First-principles data

Within r2SCAN, orthorhombic LaInSe2 (lanthanum indium selenide) [Amm2] (remark: without LO-TO splitting) is found to have a highest zone-center phonon of 200 cm⁻¹.

monoclinic Sr2GaBiO6 (strontium gallium bismuth oxide) [C2/m] was studied in r2SCAN, where its lowest optical phonon at the zone centre (negative if imaginary) equals 74.85 cm⁻¹.

tetragonal HgBr (mercury bromide) [I4/mmm] (lattice parameters set to HgCl values) was studied in M06-SX, where its computed smallest direct gap equals 3.772 eV.

tetragonal Fe-In compound FeIn [P4/mmm] was studied in PBEsol+SOC, where its magnetic moment equals 1.00 μB per atom.

Within OFR2, Heusler MnRu2Sb is found to have a formation energy of -0.12 eV per atom.

titanite-type CaSi2O5 [C2/c] was studied in SevenNet-l3i5 (machine-learned potential), where its formation energy equals -2.84 eV per atom. Experiment gives CaSi2O5 (P-1) a formation enthalpy of -2483 kJ/mol (by high-temperature oxide melt calorimetry).

triclinic ordered LiSn0.5Ge0.5As [P1] was studied in MACE-MPA-0 (machine-learned potential), where its volume equals 20.8 Å³ per atom.

Within LDA, GaB2P3 [Imm2] is found to have an electron effective mass of 0.32 electron masses.

Within r2SCAN0, trigonal Mg2CdZn3Te6 (magnesium cadmium zinc telluride) [P3m1] is found to have a computed band gap of 3.05 eV.

Within MACE-MPA-0 (machine-learned potential), Rh3IrAl4 [P4/mmm] (remark: without LO-TO splitting) is found to have a highest zone-center phonon of 379 cm⁻¹.

Within AM05, orthorhombic Co4RuWSi4 (cobalt ruthenium tungsten silicide) [Cmmm] is found to have a formation energy of -0.23 eV per atom.

tetragonal Ag2GaBO4 [I-4] was studied in LDA (remark: doubtful), where its hole mass (harmonic mean over directions) equals 2.852 m_e.

Within vdW-DF3-opt2, monoclinic Au-In-Sn compound Au10InSn [C2/m] is found to have a formation energy of -0.05 eV per atom.

orthorhombic Mg-La-Sc-Pt compound MgLaScPt2 [F222] was studied in r2SCAN, where its volume equals 21.9 Å³ per atom.

Within PBEsol+D3, tetragonal MgSe (magnesium selenide) [P42/mnm] (+2.25% shear, axes [001] and [110]) is found to have a computed smallest direct gap of 2.639 eV. In experiments on unstrained MgSe (zincblende, F-43m), the band gap is 4.0 eV.

rhombohedral In2Ga3P3Bi2 [R3m] was studied in r2SCAN, where its formation energy equals -0.16 eV per atom.